DFT results

intermetallic FeAg8 [I4/mmm, #139] by EAM (force field) (remark: without LO-TO splitting) → maximum zone-center phonon frequency (no LO-TO splitting) 186 1/cm
HfCrCN [P21/c, #14] by HSE12s → magnetization M 0.74 μ_B/atom
Al3Ga5N7As [P3m1, #156] by HSE06 hybrid DFT → mean density of states in a window of roughly ±0.4 eV centred on E_F 0.066 states/eV per atom
silver(I) oxide [R-3m, #166], +2.4% biaxial strain in the (0001) plane by SOGGA11 → calculated band gap 0.00 eV; vs lab value: unstrained Ag2O (Pn-3m): band gap 1.2 eV
lead titanium tin oxide PbTi2SnO6 [Fm-3m, #225], at 8 GPa by B3PW91 → mean atomic volume 11.6 A^3/atom
magnesium cadmium zinc selenide Mg2CdZnSe4 [Cm, #8] by rSCAN → direction-averaged hole mass m_h (harmonic mean) 0.390 m₀
SnHg2S2Te [I4/mmm, #139], at 1.5 GPa by EV93 → calculated band gap 0.00 eV
barium manganese oxide BaMn3O4 [Cmmm, #65] by DFT (PBEsol) → formation energy from the elements -1.67 eV/atom
intermetallic Y2IrZn [P4/mmm, #123] by SevenNet-l3i5 (machine-learned potential) → formation energy from the elements -0.68 eV/atom
intermetallic Sr2InBi5 [I4/mmm, #139], started as I4/mmm by HSE03 → mean atomic volume 31.6 A^3/atom
intermetallic NbRh [Pmma, #51] by PET-OMat-S (machine-learned potential) → mean atomic volume 16.1 A^3/atom; vs lab value: volume 15.25 Å³/atom (diffraction)
Ni2PtPdHf4Si4 [Pm, #6] by TASK → calculated band gap 0.82 eV
Zn3Mg2S2O3 [P1, #1] by r2SCAN meta-GGA → formation energy from the elements -1.71 eV/atom
Cu2NF [I41/amd, #141] by r2SCAN meta-GGA → mean density of states in a window of roughly ±0.2 eV centred on E_F 0.800 states/eV per atom
Ce2GeCl2 [P-3m1], at 2 GPa by rev-vdW-DF2 → mean atomic volume 26.2 A^3/atom
C6H10Cl4N4Pd [P-1, #2] by r2SCAN+D3(BJ) → calculated smallest valence-to-conduction band gap at the same k-point 2.178 eV